Formula & Space group & Method & Enthalpy of formation [eV atom⁻¹] & measured \\
\hline
trigonal Ga3Al3N4As2 & P3m1, no. 156 & PBEsol & -0.42 & - \\
tetragonal lanthanum phosphate & I4_1/a, no. 88 & rev-vdW-DF2 & -3.18 & LaPO4 (P21/c): formation enthalpy -1994 kJ/mol (powder, 298 K, oxide melt solution calorimetry) \\
tetragonal Ba2GaO3Br & P4/nmm, no. 129 & PBEsol & -2.42 & - \\
tetragonal Ta2Nb4Mo3W3 & I4/mmm, no. 139 & PBEsol & -0.11 & - \\
K5H4I & Immm & PBEsol & -0.44 & - \\
tetragonal NaCl2 & I4/mmm, no. 139 & PBEsol+D3(BJ) & -1.48 & - \\
Ca2AuCu & Amm2 & PBEsol & -0.45 & - \\
tetragonal PdSi2 & I4/mcm, no. 140 & PBEsol & -0.22 & - \\
hexagonal HfZrB4 & P6/mmm, no. 191 & PBEsol & -1.08 & - \\
YCo4Sn & Cmmm & r2SCAN+rVV10 & -0.18 & - \\
monoclinic K4SnPbSe2Te2 & Pm, no. 6 & r2SCAN & -0.99 & - \\
orthorhombic TaNbNi & Ima2, no. 46 & PBEsol & -0.21 & - \\